First-principles data

crystal & space group & system & observed & functional & result \\
\hline
orthorhombic Br3CsPb & - & - & - & revPBE & C33 20.1 GPa; C44 5.1 GPa; C66 5.7 GPa \\
cubic CoSe2 & Pa-3 & - & - & DFT-r2SCAN & magnetic moment per atom 0.33 Bohr magnetons per atom \\
CaIrO3 & Cmcm & - & - & vdW-DF3-opt2 & ΔHf -1.91 eV atom⁻¹ \\
B3Ca4GdO10 & Cm & - & - & PBE+D3 & Gd spin moment 6.77 Bohr magnetons \\
L21 AlHfPd2 & - & - & - & r²SCANh & average volume per atom 16.2 Å3/atom \\
KTP-type AsKO5Ti & - & - & volume = 14.57 Å³/atom (diffraction) & revPBE+D3 & average volume per atom 14.7 Å3/atom \\
Ba4Ge3S9Cl2 & P63 & on the r2SCAN+rVV10 structure & band gap = 2.91 eV (hexagonal) & LC-ωPBE & theoretical band gap 8.94 eV \\
MnO3Si & P21/c & - & volume = 11.39 Å³/atom (diffraction) & DFT-PBEsol & average volume per atom 11.6 Å3/atom \\